Task: estimate the DFT (PBEsol) result for the point defect O_C in C1 Cr1 Mo1 N1 (space group No. 187) (1 out of 8).
Answer: a 2.766 Å, lattice parameter c 10.85 Å, mean dopant–neighbour distance over the 6 closest atoms 2.123 Å and relative change in mean atomic volume -0.030 %

Q: What does DFT (PBEsol) give for F6 Ti1 Tl2 (space group No. 164)?
A: The a is 5.872 Å, the lattice parameter c is 4.778 Å, the volumetric mass density is 6.641 g/cm^3, the average nearest-neighbor distance ⟨dNN⟩ is 2.107 Å and the shortest nearest-neighbor distance is 1.881 Å.
Measurements on it find a = 5.961, c = 4.856 Å (powder X-ray diffraction).

Task: estimate the DFT (PBEsol) result for Zn substituting for Al (site 3 of 5) in GaAl5As4Sb2 (space group P1) (1 in 10).
Answer: a 4.038 Å, b 7.221 Å, lattice parameter c 10.95 Å, mean dopant–neighbour distance over the 4 closest atoms 2.463 Å and relative change in mean atomic volume -0.630 %

Q: What does rev-vdW-DF2 give for Ge1 S2 Sb2 Te2 (space group No. 160)?
A: The a is 4.096 Å and the lattice parameter c is 38.93 Å.

Q: What does DFT (r2SCAN) give for the point defect C_N (site 1 of 5) in In2 N5 Sc2 Y1 (space group No. 44) (1 out of 15)?
A: The a is 3.317 Å, the b is 4.678 Å, the lattice parameter c is 16.34 Å, the mean dopant–neighbour distance over the 6 closest atoms is 2.339 Å and the relative change in mean atomic volume is 0.905 %.

Q: What does DFT (PBEsol) give for Ba (space group Im-3m)?
A: The a is 4.892 Å, the volumetric mass density is 3.895 g/cm^3, the average nearest-neighbor distance ⟨dNN⟩ is 4.237 Å and the mean interatomic distance between barium and its 8 nearest neighbouring atoms is 4.237 Å.
As measured, it has a = 5.01 Å (bcc, 298 K) and a density of 3.62 g/cm³ (cubic).

Task: estimate the DFT (PBE) result for the point defect Cd_Ga (site 1 of 2) in Ga2 N3 Sc1 (space group No. 186) (dopant: Cd, 25%).
Answer: a 3.351 Å, lattice parameter c 16.62 Å, mean dopant–neighbour distance over the 4 closest atoms 2.222 Å and relative change in mean atomic volume 5.921 %

Q: What does DFT (PBEsol) give for a (010) surface slab of FeTe2 (iron ditelluride) (~9 Å thick)?
A: The a is 3.834 Å, the b is 5.164 Å, the average nearest-neighbor distance ⟨dNN⟩ is 2.496 Å and the vertical distance between the top and bottom atoms is 8.245 Å.

Task: estimate the DFT (PBE) result for the point defect Ti_Nb (site 2 of 2) in Li1 Na1 Nb2 O6 (space group No. 146) (1 out of 8).
Answer: a 5.394 Å, lattice parameter c 13.96 Å, mean dopant–neighbour distance over the 3 closest atoms 1.865 Å and relative change in mean atomic volume -0.268 %

Task: estimate the DFT (r2SCAN) result for the point defect In_Si in α-ThSi2-type lanthanum disilicide (space group No. 141) (1 out of 20).
Answer: a 4.386 Å, lattice parameter c 13.87 Å, mean dopant–neighbour distance over the 3 closest atoms 2.566 Å and relative change in mean atomic volume 1.757 %

Task: estimate the DFT (PBEsol) result for a (001) surface slab of Ni2 V1 (~8 Å thick).
Answer: a 2.497 Å, b 3.518 Å, average nearest-neighbor distance ⟨dNN⟩ 2.458 Å and vertical distance between the top and bottom atoms 6.155 Å

Task: estimate the PBE+D3(BJ) result for Br1 P1 Pt1 (space group No. 156).
Answer: a 3.504 Å, lattice parameter c 5.927 Å, volumetric mass density 8.062 g/cm^3, average nearest-neighbor distance ⟨dNN⟩ 2.480 Å and mean interlayer distance 5.927 Å

Q: What does DFT (r2SCAN) give for the point defect Mg_Zn (site 1 of 3) in Cd1 O4 Zn3 (space group No. 6) (1 out of 12)?
A: The a is 5.370 Å, the b is 3.305 Å, the lattice parameter c is 5.821 Å, the mean dopant–neighbour distance over the 4 closest atoms is 1.984 Å and the relative change in mean atomic volume is -0.032 %.

Task: estimate the DFT (PBEsol) result for Sn substituting for In (site 3 of 4) in In2AlP2Sb (space group P3m1) (1 in 12).
Answer: a 4.229 Å, lattice parameter c 20.69 Å, mean dopant–neighbour distance over the 4 closest atoms 2.603 Å and relative change in mean atomic volume 0.717 %

Task: estimate the DFT (r2SCAN) result for the point defect Nb_Ta in TaP (tantalum monophosphide) (space group No. 109) (1 out of 18).
Answer: a 3.320 Å, mean dopant–neighbour distance over the 6 closest atoms 2.535 Å and relative change in mean atomic volume 0.070 %

Q: What does DFT-LDA give for Al6 Ni1 Ru1 (space group No. 187)?
A: The a is 4.178 Å and the lattice parameter c is 7.621 Å.

Q: What does DFT (PBE) give for B2 MgRh?
A: The a is 3.121 Å, the volumetric mass density is 6.947 g/cm^3, the average nearest-neighbor distance ⟨dNN⟩ is 2.703 Å and the shortest nearest-neighbor distance is 2.703 Å.
Experiment gives MgRh (Pm-3m) a = 3.099 Å (diffraction).

Task: estimate the DFT (r2SCAN) result for the point defect S_As (4-fold site) in As3 Ga4 In2 N3 (space group No. 8) (dopant: S, 16.7%).
Answer: a 12.81 Å, b 3.688 Å, lattice parameter c 9.688 Å, mean dopant–neighbour distance over the 4 closest atoms 2.531 Å and relative change in mean atomic volume 0.053 %

Task: estimate the DFT (r2SCAN) result for Ti substituting for Hf (next to 1 C and 5 N) in Hf2ZrCN2 (space group I4mm) (10% Ti).
Answer: a 3.225 Å, lattice parameter c 13.74 Å, mean dopant–neighbour distance over the 6 closest atoms 2.276 Å and relative change in mean atomic volume -0.808 %

Task: estimate the PBE+D3(BJ) result for the point defect Sb_Te in PtTe2 (platinum ditelluride) (space group No. 164) (dopant: Sb, 16.7%).
Answer: a 4.044 Å, lattice parameter c 5.071 Å, mean dopant–neighbour distance over the 3 closest atoms 2.692 Å and relative change in mean atomic volume -0.906 %

Q: What does rev-vdW-DF2 give for Ge1 Mn1 Sc2 Te5 (space group No. 156)?
A: The a is 4.125 Å and the lattice parameter c is 16.94 Å.

Q: What does DFT (r2SCAN) give for Ge1 Pt12 Si15 Ti4 (space group No. 8)?
A: The a is 11.09 Å, the b is 14.32 Å and the lattice parameter c is 8.295 Å.

Task: estimate the DFT (PBE) result for Ga substituting for Ge in Pd2GeSi (space group Pmn21) (12.5% Ga).
Answer: a 3.440 Å, b 5.827 Å, lattice parameter c 6.295 Å, mean dopant–neighbour distance over the 8 closest atoms 2.686 Å and relative change in mean atomic volume -0.245 %

Q: What does DFT (r2SCAN) give for the point defect Pb_Mo (next to 4 Mo and 4 W) in Mo2 W1 (space group No. 12) (dopant: Pb, 4.17%)?
A: The a is 9.516 Å, the b is 4.481 Å, the lattice parameter c is 5.495 Å, the mean dopant–neighbour distance over the 8 closest atoms is 2.826 Å and the relative change in mean atomic volume is 1.178 %.

Q: What does DFT (PBEsol) give for Hg1 Se1 Te1 Zn1 (space group No. 156)?
A: The a is 4.279 Å, the lattice parameter c is 7.147 Å, the volumetric mass density is 6.925 g/cm^3, the average nearest-neighbor distance ⟨dNN⟩ is 2.593 Å and the mean interatomic distance between mercury and its 4 nearest neighbouring atoms is 2.727 Å.

Task: estimate the DFT (PBE) result for Cu (copper).
Answer: a 3.634 Å
When it is measured, a = 3.615 Å (fcc).

Q: What does DFT (PBEsol) give for the point defect N_O in cubic barium zirconium oxide (dopant: N, 4.17%)?
A: The a is 4.196 Å, the mean dopant–neighbour distance over the 2 closest atoms is 2.112 Å and the relative change in mean atomic volume is 0.370 %.

Task: estimate the DFT (PBEsol) result for the point defect As_Sn in SnC (tin monocarbide) (space group No. 58) (dopant: As, 12.5%).
Answer: a 5.848 Å, b 6.198 Å, lattice parameter c 3.507 Å, mean dopant–neighbour distance over the 3 closest atoms 2.124 Å and relative change in mean atomic volume -1.958 %

Task: estimate the DFT (PBEsol) result for Hf3 N4 V1 (space group No. 12).
Answer: a 5.424 Å, b 3.131 Å, lattice parameter c 10.18 Å, volumetric mass density 12.54 g/cm^3, average nearest-neighbor distance ⟨dNN⟩ 2.186 Å and mean interatomic distance between vanadium and its 6 nearest neighbouring atoms 2.135 Å

Task: estimate the r2SCAN+D3(BJ) result for α-mercury diiodide.
Answer: a 4.421 Å, lattice parameter c 12.56 Å, volumetric mass density 6.144 g/cm^3, average nearest-neighbor distance ⟨dNN⟩ 2.828 Å and mean interlayer distance 6.283 Å
When it is measured, a = 4.37, c = 12.38 Å (C13 type) and the density is 6.3 g/cm³ (α (red, tetragonal)).

Q: What does DFT (r2SCAN) give for Cd substituting for Y in YAlO3 (space group Imma) (1 in 8)?
A: The a is 5.189 Å, the b is 7.429 Å, the lattice parameter c is 5.248 Å, the mean dopant–neighbour distance over the 5 closest atoms is 2.352 Å and the relative change in mean atomic volume is 0.082 %.

Q: What does DFT (PBEsol) give for the point defect Hf_Ti in Au1 Cu1 Si4 Ti2 (space group No. 115) (1 out of 8)?
A: The a is 3.635 Å, the lattice parameter c is 8.691 Å, the mean dopant–neighbour distance over the 12 closest atoms is 2.807 Å and the relative change in mean atomic volume is 1.275 %.